Simulation summary

We ran GW (G₀W₀@PBE) on NaNbO3 (Amm2) (-3% uniaxial strain along [010]) and found that its calculated band gap is 3.4 eV. When unstrained NaNbO3 (orthorhombic perovskite, Pbcm) is measured, the band gap is 3.45 eV.
When CuCsCl₃ (C222₁) (+1% biaxial strain in the (001) plane) is calculated with SCAN, the calculated band gap is 0.4 eV. Measurements on CuCsCl3 (perovskite) find an optical gap of 2.2 eV (film, direct, UV-Vis Tauc plot).
We ran MS2 on TaHf₃Si₈ (C222) and found that its calculated band gap is 0.0 eV.
When cubic SrF₂ (Fm3̄m) (-1.6% biaxial strain in the (110) plane) is calculated with HSE06@PBE, the calculated band gap is 9.2 eV.
When AlIn₂PSb₂ (P3m1) is calculated with DFT (r2SCAN), the calculated band gap is 0.0 eV.
We ran DFT (PBE) on Rh₃La₇ (P6₃mc) (on the lattice of La7Ni3) and found that its calculated band gap is 0.0 eV. Experimentally, unstrained Rh3La7 (D10_2, P63mc) has a band gap of 0 eV (a metal, no gap).
We ran HSE06@PBE on Ba2SrSn3O9 (P-3m1) and found that its calculated band gap is 2.2 eV.
We ran DFT (r2SCAN) on BiSeCl (Pnma) (at 3 GPa) (remark: doubtful: the cell's symmetry or starting geometry may have kept it from a lower structure) and found that its calculated band gap is 1.9 eV.
When InAgCs₂Cl₆ double perovskite (Fm3̄m) (-1% uniaxial strain along [111]) is calculated with HSE06@PBE, the calculated band gap is 2.3 eV.
When a two-dimensional structure of MoSe₂ is calculated with WC, the calculated band gap is 1.6 eV.
We ran r²SCAN+rVV10 on Al₄PtRhMo₂ (R3̄m) (at 12 GPa) and found that its calculated band gap is 0.0 eV.
We ran HSE06@PBE on a sheet of Sn2PtS2Se4 (+3.2% biaxial strain in its plane) and found that its calculated band gap is 1.9 eV.
When Ag₇NaO₄ (R3̄m) is calculated with DFT (r2SCAN), the calculated band gap is 0.8 eV.
We ran PBE+D3(BJ) on TaBiSe₄ (Cm) (+1% biaxial strain in the (100) plane) and found that its calculated band gap is 0.0 eV.
We ran HSE06@PBE on defect chalcopyrite HgGa2Se4 (I-4) (-1% biaxial strain in the (110) plane) and found that its calculated band gap is 1.8 eV. As measured, unstrained HgGa2Se4 (I-4) has a band gap of 1.95 eV.
When θ-Al₂O₃ (+1% uniaxial strain along [010], other dimensions held) is calculated with PBE0, the calculated band gap is 6.9 eV. In experiments on unstrained Al2O3 (θ, C2/m), the band gap is 7.4 eV.
We ran PBE+D3(BJ) on ideal beta-cristobalite GeO₂ and found that its calculated band gap is 2.5 eV. When GeO2 (rutile, P42/mnm) is measured, the band gap is 4.6 eV.
We ran GFN1-xTB (tight binding) on GeSi7 (P-43m) and found that its calculated band gap is 0.2 eV.
When AuPd₆In (P4/mmm) is calculated with DFT (PBE), the calculated band gap is 0.0 eV.
When Sr2ZrTiO6 (Fm-3m) (on the lattice of Ba2ZrTiO6) is calculated with DFT (PBEsol), the calculated band gap is 2.3 eV.
We ran HSEsol on SnMgO₂ (P4₂mc) and found that its calculated band gap is 1.7 eV.
When GeSiN₂O (Cm) (-2% uniaxial strain along [100]) is calculated with HSE06@PBE, the calculated band gap is 5.0 eV.
When ordered AlP₀.₅As₀.₅ (R3m) (+3% biaxial strain in the (0001) plane, other dimensions held) is calculated with DFT (PBEsol), the calculated band gap is 1.3 eV.
We ran DFT (r2SCAN) on NbZrHfN₃ (P3m1) (+0.8% biaxial strain in the (0001) plane) and found that its calculated band gap is 0.0 eV.
We ran PBEsol+D3(BJ) on Al₃B₅N₈ (Cm) (-2% uniaxial strain along [100]) and found that its calculated band gap is 3.0 eV.
We ran WC on wurtzite CdS (-2.4% biaxial strain in the (0001) plane) and found that its calculated band gap is 1.0 eV. Experimentally, unstrained CdS (greenockite, P63mc) has a band gap of 2.4 eV.
We ran DFT (PBE) on Cu2ClBr (P3m1) (+0.8% biaxial strain in the (0001) plane) and found that its calculated band gap is 0.4 eV.
We ran hybrid DFT (HSE06) on InAl2As3 (I-4m2) and found that its calculated band gap is 1.8 eV.
We ran DFT (PBEsol) on ordered Ge₀.₅Sn₀.₂₅Si₀.₂₅O₂ (P1) (-0.75% biaxial strain in the (001) plane) and found that its calculated band gap is 3.3 eV.
When Fe₁₃Si₃ (Pm3̄m) is calculated with DFT (PBE), the calculated band gap is 0.0 eV.
We ran DFT-LDA on W3MoS5Se3 (Pm) and found that its calculated band gap is 0.9 eV.
We ran HSE06@PBE on ordered Cd₀.₅Zn₀.₅S₀.₅Se₀.₅ (P3m1) and found that its calculated band gap is 1.6 eV. In the lab, Cd0.5Zn0.5S0.5Se0.5 (wurtzite, P63mc) shows a band gap of 2.45 eV (film, 300 K, optical transmission).